Computed values

When NaN3 [C2/m] is calculated with GLLB-SC, the electron effective mass is 1.37 m_0.

When Hg2Au2O5 [P-3m1] is calculated with DFT (LDA), the theoretical band-gap energy is 0.00 eV.

When Ge2Sb2S5 [Cm] is calculated with DFT (r2SCAN), the shortest Ge–X distance (X in the first shell) is 2.375 Å and the maximum first-shell bond length around germanium is 3.303 Å.

When PbZnTe2 [R-3m] (at 3 GPa) is calculated with DFT (LDA), the DOS near E$_F$ (about ±0.2 eV) is 0.204 states/eV per atom and the avg. Fermi velocity v$_F$ is 6.578 10⁵ m/s.

When Si$_2$CO$_6$ [C222] (at 7.5 GPa) is calculated with DFT (PBEsol), the V/N is 11.1 Å^3/atom.

We ran GFN1-xTB (tight binding) on face-centered cubic Pd and found that its G$_H$ is 8.46 GPa, its Young's modulus (Voigt–Reuss–Hill average) is 24.92 GPa, its elastic tensor component C$_{11}$ is 151.0 GPa, its elastic tensor component C$_{12}$ is 148.4 GPa and its elastic tensor component C$_{44}$ is 22.53 GPa. In experiments on it, the shear modulus is 44 GPa (fcc), the Young's modulus is 113 GPa (291 K), the C11 is 222.13 GPa (single crystal, 293 K, ultrasonic), the C12 is 176 GPa (fcc, 298 K) and the C44 is 71.7 GPa (single crystal, 300 K, adiabatic).

When Mn$_2$OS [P$\bar{4}$m2] is calculated with DFT (PBEsol), the V/N is 14.6 Å^3/atom.

We ran DFT (PBEsol) on Si3C2Ge [P3m1] (at 4 GPa) and found that its (V − V$_0$)/V$_0$ is -2.522 %.

We ran DFT (LDA) on Ca2PtZn [Amm2] (+1.6% uniaxial strain along [010]) and found that its DOS near E$_F$ (about ±0.2 eV) is 0.561 states/eV per atom and its avg. Fermi velocity v$_F$ is 4.900 10⁵ m/s.

When PbHfNSb [P3m1] is calculated with DFT (PBEsol), the V/N is 23.3 Å^3/atom.

When R8 Si [R-3] (-0.5% biaxial strain in the (0001) plane) is calculated with DFT (PBEsol), the out-of-plane strain ε$_⊥$ for the (0001) orientation is 0.316 %.

We ran revPBE on ZrWTe8 [P422] and found that its DOS near E$_F$ (about ±0.2 eV) is 0.273 states/eV per atom.

We ran SCAN on Li$_3$SbNi$_2$O$_6$ [C2/m] (C2/m order with 67% unlike pairs) and found that its max. atomic spin moment m$_s$ is 1.658 Bohr magnetons. In experiments on Li3SbNi2O6 (C2/m), the ordered moment is 1.62 μB (for Ni, low-temperature neutron powder diffraction).

We ran DFT (PBEsol) on SnSi$_4$C$_5$ [P3m1] (remark: without LO-TO splitting) and found that its highest optical phonon frequency at Γ is 921 cm⁻¹.

We ran SevenNet-l3i5 (machine-learned potential) on Ta$_2$NbN$_3$ [R32] and found that its elastic tensor component C$_{44}$ is 184.8 GPa, its ν$_H$ is 0.258, its longitudinal sound velocity v$_l$ (polycrystalline) is 6.885 km s⁻¹, its polycrystalline shear wave velocity is 3.931 km s⁻¹ and its θ$_D$^el is 584.8 K.

We ran GLLB-SC on HfZr$_2$TiO$_8$ [Pm] (-2.25% biaxial strain in the (100) plane) (remark: doubtful) and found that its hole eff. mass (directional harmonic avg.) is 1.424 m_0.